First-principles data

| Compound | Symmetry | System | Method | Result | experiment |
|---|---|---|---|---|---|
| orthorhombic SnCa | Cmcm, #63 | fixed BaSn cell | PBE | density of states within about 0.2 eV of the Fermi energy 0.521 states/eV per atom; average vF 4.259 10⁵ m/s | - |
| 2H-InCuO₂ | P6₃/mmc, #194 | - | PET-OMAD-S (machine-learned potential) | GH 31.49 GPa; E_Hill 87.53 GPa; C11 176.2 GPa; C12 80.13 GPa; C13 101.7 GPa; C33 331.8 GPa | - |
| CuAu-ordered Ga₂PAs | - | (001) plane strained biaxially by +0.75% | r2SCAN | V/N 21.9 A^3/atom | - |
| Ca2Si | Fm-3m | - | RPBE | calculated Eg 0.99 eV | Ca2Si (Pnma): band gap = 0.9 eV (298 K, from conductivity slope or optical absorption edge, not stated which) |
| hexagonal Ga₂Y | P6/mmm, #191 | (0001) plane strained biaxially by +1.2% | PBEsol | density of states within about 0.2 eV of the Fermi energy 0.464 states/eV per atom; average vF 5.914 10⁵ m/s; direction-averaged Drude plasma frequency 4.826 eV; Drude ħω_p (ab-plane component) 5.180 eV; Drude plasma energy ħω_p along the c axis 4.024 eV; mean ρ0 × λ over crystal directions 14.54 10⁻¹⁶ Ω m² | - |
| full-Heusler HfNi2Sn | Fm-3m | - | PET-OMAD-S (machine-learned potential) | V/N 14.9 A^3/atom | volume = 15.19 Å³/atom (diffraction) |
| TaWMo | P3m1 | - | r2SCAN | V/N 16.4 A^3/atom | - |
| half-Heusler MgLiAs | - | - | GW (G0W0 from PBE) | calculated Eg 2.07 eV | - |
| InB2N2P | P3m1 | - | r2SCAN | density 4.864 g/cm^3; mean nearest-neighbour distance 1.669 angstrom; lattice constant a 3.143 angstrom; unit cell dimension c 7.801 angstrom; In-site bond length averaged over the 3 nearest neighbours 2.082 angstrom | - |
| AlB2-type VB2 | P6/mmm | - | optB86b-vdW | (ρλ)_ab 7.807 10⁻¹⁶ Ω m²; (ρλ)_c 6.272 10⁻¹⁶ Ω m² | - |
| trigonal Ga₂Al₂Ca | P-3m1, #164 | fixed CaAl₂Si₂ cell | r2SCAN | density of states within about 0.2 eV of the Fermi energy 0.532 states/eV per atom; direction-averaged Drude plasma frequency 5.258 eV; Drude plasma energy ħω_p along the c axis 4.716 eV; mean ρ0 × λ over crystal directions 12.47 10⁻¹⁶ Ω m²; (ρλ)_ab 11.50 10⁻¹⁶ Ω m²; (ρλ)_c 14.99 10⁻¹⁶ Ω m² | - |
| tetragonal ZnMgO₂ | I4₁/amd, #141 | - | SevenNet-0 (machine-learned potential) | heat of formation -2.04 eV per atom | - |